crystal & symmetry & case & theory & remark & theoretical band gap [eV] & measured \\
\hline
4H-SiC & P63mc & -2.4% biaxial strain in the (0001) plane & GW (G0W0@PBE) & - & 2.92 & unstrained SiC (4H, P63mc): band gap 3.23 eV (approximate) \\
double perovskite NbLuBa$_2$O$_6$ & - & - & HSE06@PBE & - & 4.83 & - \\
Sn5C3 & Cm & - & rSCAN & - & 0.00 & - \\
Mo$_4$S$_5$Se$_3$ & Cm, no. 8 & - & GFN1-xTB (tight binding) & doubtful: it relaxed to a cell whose proportions differ from the given one's by over 8% & 0.98 & - \\
Al$_{10}$WNb & P312, no. 149 & -1.5% biaxial strain in the (0001) plane & PBE & - & 0.00 & - \\
Al$_2$O$_3$ & C2/m, no. 12 & on the lattice of Ga2O3 & HSEsol & - & 5.09 & unstrained Al2O3 (θ, C2/m): band gap 7.4 eV \\
GaAlN2 & P3m1 & - & PBE0@PBE & - & 4.88 & - \\
cubic BiF$_3$ & - & - & LDA & - & 4.27 & - \\
SiGe & Cm, no. 8 & +1% biaxial strain in the (001) plane & HSE06 & - & 1.04 & Si0.5Ge0.5 (alloy, amorphous): optical gap 1.43 eV (film, hydrogenated a-Si,Ge:H, about 50 at.% Ge, magnetron sputtered, Tauc plot) \\
TiOCl & - & sheet, -1.2% biaxial strain in its plane & PBE & - & 0.00 & - \\
ZnSiN$_2$ & R3m, no. 160 & +1.6% biaxial strain in the (0001) plane, other dimensions held & r²SCAN+rVV10 & - & 0.87 & - \\
Gd$_2$O$_3$ & P$\bar{3}$m1, no. 164 & on the lattice of La2O3 & WC & - & 2.41 & unstrained Gd2O3 (Ia-3): band gap 5.4 eV (at an unstated temperature) \\
Cd2SSe & P3m1 & at 0.5 GPa & GW (G0W0@PBEsol) & - & 1.41 & - \\
MoW$_3$ & P2/m, no. 10 & -0.8% biaxial strain in the (100) plane & rev-vdW-DF2 & - & 0.00 & - \\
W$_2$S$_3$Se & P2/m, no. 10 & - & LDA & - & 0.87 & - \\
Na$_3$SbSeS$_3$ & R3m, no. 160 & -2.25% biaxial strain in the (0001) plane & GW (G0W0@PBE) & - & 3.17 & - \\